At the HSE06 hybrid DFT level, SrCu$_{2}$Sn$_{2}$ in C2/m shows a mean atomic volume of 22.6 Å³/atom.

According to PET-OMAD-S (machine-learned potential), the niobium tungsten ruthenium silicide NbWRu₆Si₄ in I4/mmm (-0.5% uniaxial strain along [001]) has a mean atomic volume of 13.1 Å³/atom.

At the r2SCAN+D3(BJ) level, Rb$_{3}$KH$_{4}$ in Cmmm shows a mean atomic volume of 25.2 Å³/atom.

At the r2SCAN+D3(BJ) level, I$_{8}$BrCl$_{3}$ in P1 shows a mean atomic volume of 40.5 Å³/atom.

At the SOGGA level, Sc$_{2}$Pd$_{2}$Zn in C2/m shows a mean atomic volume of 17.5 Å³/atom.

According to r2SCAN meta-GGA, Ta$_{3}$In in P4/mmm has a mean atomic volume of 18.8 Å³/atom.

According to HSE06 hybrid DFT, In$_{2}$AsP in P4/mmm has a mean atomic volume of 21.8 Å³/atom.

At the MACE-MPA-0 (machine-learned potential) level, ScAlN$_{2}$ in R3m shows a mean atomic volume of 12.6 Å³/atom.

According to PET-OMAD-S (machine-learned potential), alpha-AgAlO$_{2}$ (+1.6% (10$\bar{1}$0) biaxial strain) has a mean atomic volume of 11.2 Å³/atom. In the lab, unstrained AgAlO2 (P63/mmc) shows a volume of 11.09 Å³/atom (diffraction).

At the MACE-MPA-0 (machine-learned potential) level, Zr4CuZn in P4/mmm shows a mean atomic volume of 20.0 Å³/atom.

According to r2SCAN meta-GGA, monoclinic NiP$_{2}$ has a mean atomic volume of 14.6 Å³/atom. As measured, NiP2 (C2/c) has a volume of 14.59 Å³/atom (diffraction).

According to PET-OMat-S (machine-learned potential), Hf$_{3}$ZrGe$_{4}$Sb$_{4}$ in I4mm has a mean atomic volume of 21.1 Å³/atom.

According to r2SCAN+D3(BJ)-ATM, HfH$_{2}$SeS in C2/m has a mean atomic volume of 20.3 Å³/atom.

According to HSE12s, Zr2Ti2PbSb in I4mm has a mean atomic volume of 20.8 Å³/atom.

At the PET-OMat-S (machine-learned potential) level, spinel GeSi$_{2}$N$_{4}$ (at a pressure of 7.5 GPa) shows a mean atomic volume of 8.7 Å³/atom.

According to DFT-LDA, scheelite LaNbO$_{4}$ has a mean atomic volume of 13.4 Å³/atom. Experiment gives LaNbO4 (C2/c) a volume of 13.85 Å³/atom (diffraction).

According to HSE06 hybrid DFT, Ag3Si2 in R-3m has a mean atomic volume of 16.5 Å³/atom.

At the rev-vdW-DF2 level, ZnTe in F-43m shows a mean atomic volume of 28.9 Å³/atom. In the lab, it shows a volume of 28.08 Å³/atom (diffraction).

At the GGA-PBEsol level, CuAl2-type Ta$_{2}$Ni (-3% (001) biaxial strain) shows a mean atomic volume of 14.7 Å³/atom. In the lab, unstrained Ta2Ni (I4/mcm) shows a volume of 15.69 Å³/atom (diffraction).

According to CHGNet 0.3.0+D3(BJ) (machine-learned potential), HfZr$_{4}$S$_{3}$Se$_{7}$ in P3m1 (ε_[11$\bar{2}$0] = +1%, uniaxial) has a mean atomic volume of 23.9 Å³/atom.

According to GGA-PBEsol, TiV$_{5}$W$_{2}$ in I4/mmm has a mean atomic volume of 14.0 Å³/atom.

According to HSE06 hybrid DFT, Ti6ZnSn in Pm-3 has a mean atomic volume of 16.9 Å³/atom.

According to r2SCAN+rVV10, BaCrF6 in R-3m (-0.5% biaxial strain in the (0001) plane) has a mean atomic volume of 13.5 Å³/atom. Experimentally, unstrained BaCrF6 (R-3m) has a volume of 13.83 Å³/atom (diffraction).

At the GGA-PBEsol level, La2InAl in P4/mmm shows a mean atomic volume of 28.0 Å³/atom.

According to SevenNet-0+D3(BJ) (machine-learned potential), Zn$_{2}$SeCl$_{2}$ in P$\bar{3}$m1 has a mean atomic volume of 20.3 Å³/atom.

At the r2SCANh level, NbIrSn in F$\bar{4}$3m shows a mean atomic volume of 19.7 Å³/atom.

At the r2SCAN meta-GGA level, AlSbO$_{4}$ in Cmcm shows a mean atomic volume of 11.5 Å³/atom.

At the MACE-MPA-0 (machine-learned potential) level, ScZr$_{3}$N$_{4}$ in Pm$\bar{3}$m shows a mean atomic volume of 12.0 Å³/atom.

At the HISS level, MoSiGe in P3$_{2}$12 (+1.5% (0001) biaxial strain) shows a mean atomic volume of 14.1 Å³/atom.

At the vdW-DF2 level, BaTa2O6 in C2/m shows a mean atomic volume of 16.7 Å³/atom.

According to WC, ZrIrP in F$\bar{4}$3m has a mean atomic volume of 17.9 Å³/atom.

According to GGA-PBEsol, NbMoRhAl in P4mm has a mean atomic volume of 15.2 Å³/atom.